{"formula": "K6OS2", "sg": "P-3m1, #164", "xc": "DFT (r2SCAN)", "lowest photon energy hν with α ≥ 10 μm⁻¹ [eV]": 3.452, "optical reflectivity at a wavelength of 589 nm [%]": 10.62, "index of refraction n for 589 nm light": 1.966, "Im(ñ) at 589 nm": 0.000, "index of refraction n for 193 nm light": 1.761, "Im(ñ) at 193 nm": 1.414}
{"formula": "B2 NiGa", "sg": "Pm-3m, #221", "xc": "DFT (PBEsol)", "density ρ [g/cc]": 8.994, "average nearest-neighbor distance [Å]": 2.488, "a-axis length [Å]": 2.873, "average distance between Ni and its 8 nearest neighbours [Å]": 2.488, "experimental value": "a = 2.886 Å (diffraction)"}
{"formula": "MgTaPtAu", "sg": "P4/mmm", "case": "2 + 2 superlattice", "xc": "DFT (PBEsol)", "volume per atom [Å³ per atom]": 16}
{"formula": "Zn2HfSnO6", "sg": "R3, #146", "case": "superlattice period 2 + 2", "xc": "MS-B86bl", "remark": "doubtful: it includes the strain energy of another functional's geometry", "formation energy [eV atom⁻¹]": -1.9}
{"formula": "FeCoPd3", "sg": "R3m, #160", "xc": "TM", "average DOS within approximately ±0.4 eV of the Fermi level [states/eV per atom]": 0.950, "spin polarisation near the Fermi level [%]": -63.19, "largest on-site spin moment [μB]": 2.972}
{"formula": "Cu4NiAg", "sg": "Amm2, #38", "xc": "vdW-DF-cx", "average DOS within approximately ±0.4 eV of the Fermi level [states/eV per atom]": 0.452}
{"formula": "MnCo2Al2Ga2", "sg": "P4mm, #99", "case": "superlattice period 1 + 1", "xc": "PET-OMat-S (machine-learned potential)", "θD from elastic constants [K]": 460.0}
{"formula": "BSe", "case": "free-standing 2D crystal", "xc": "rVV10", "formation energy [eV atom⁻¹]": 0.0}
{"formula": "ZrTaSiGe3", "sg": "Pmm2, #25", "case": "superlattice period 2 + 2", "xc": "DFT (r2SCAN)", "calculated energy band gap [eV]": 0.0}
{"formula": "HfTiWAl2Ga", "sg": "Cm", "case": "1 + 1 superlattice", "xc": "DFT (LDA)", "remark": "doubtful: it includes the strain energy of another functional's geometry", "formation energy [eV atom⁻¹]": -0.3}
{"formula": "Ca6S5", "sg": "C2/m, #12", "xc": "PET-OMAD-S (machine-learned potential)", "Voigt–Reuss–Hill shear modulus [GPa]": 35.90, "Hill-averaged Young's modulus [GPa]": 87.18, "ν_VRH": 0.214, "polycrystalline longitudinal sound velocity [km/s]": 6.248, "transverse sound velocity vt of the polycrystalline aggregate [km/s]": 3.769, "θD from elastic constants [K]": 430.5}
{"formula": "Ta3Sb", "sg": "Pm-3n", "xc": "MACE-MPA-0 (machine-learned potential)", "volume per atom [Å³ per atom]": 19, "experimental value": "volume 18.24 Å³/atom (diffraction)"}
{"formula": "SnSe2", "sg": "I-42d, #122", "xc": "hybrid DFT (HSE06)", "calculated energy band gap [eV]": 2.4, "experimental value": "SnSe2 (P-3m1): band gap 1.05 eV (approximate value)"}
{"formula": "HfTiFe3As2", "sg": "R3m", "case": "1 + 1 superlattice", "xc": "MACE-MPA-0+D3(BJ) (machine-learned potential)", "incompressibility [GPa]": 228}
{"formula": "Co2GaGe", "sg": "Fm-3m, #225", "xc": "BEEF-vdW", "average DOS within approximately ±0.4 eV of the Fermi level [states/eV per atom]": 0.480, "spin polarisation near the Fermi level [%]": 14.72, "largest on-site spin moment [μB]": 0.650}
{"formula": "Zr2CuP2", "sg": "P63/mmc, #194", "xc": "optB88-vdW", "average DOS within approximately ±0.4 eV of the Fermi level [states/eV per atom]": 0.448}
{"formula": "Ta3Nb3Te2", "sg": "R-3, #148", "case": "superlattice period 2 + 2", "xc": "N12", "formation energy [eV atom⁻¹]": -0.2}
{"formula": "BaSrAu3Al4As", "sg": "P-4m2, #115", "case": "superlattice period 2 + 2", "xc": "TM", "average DOS within approximately ±0.4 eV of the Fermi level [states/eV per atom]": 0.482}
{"formula": "NbMoW6", "sg": "Pmmm", "case": "1 + 1 superlattice", "xc": "DFT (r2SCAN)", "density ρ [g/cc]": 16.67, "average nearest-neighbor distance [Å]": 2.737, "a-axis length [Å]": 3.183, "lattice constant b [Å]": 4.495, "c lattice constant [Å]": 8.995, "average distance between Nb and its 8 nearest neighbours [Å]": 2.770}
{"formula": "HfRu2Cu", "sg": "P4/mmm, #123", "xc": "RPA@r²SCAN", "formation energy [eV atom⁻¹]": -0.2}
{"formula": "BaCaMg4Sb4", "sg": "Cmmm, #65", "case": "superlattice period 1 + 1", "xc": "DFT (PBEsol)", "volume per atom [Å³ per atom]": 29}
{"formula": "ZrScCu2Si2", "sg": "P21/m, #11", "case": "superlattice period 1 + 1", "xc": "DFT (PBEsol)", "formation energy [eV atom⁻¹]": -0.7}
{"formula": "antiperovskite Lu3AlC", "xc": "r²SCAN-L", "remark": "doubtful: it includes the strain energy of another functional's geometry", "formation energy [eV atom⁻¹]": -0.6}
{"formula": "Pt6SnPb", "sg": "Fm-3m, #225", "case": "superlattice period 1 + 1", "xc": "hybrid DFT (HSE06)", "average DOS within approximately ±0.4 eV of the Fermi level [states/eV per atom]": 0.218}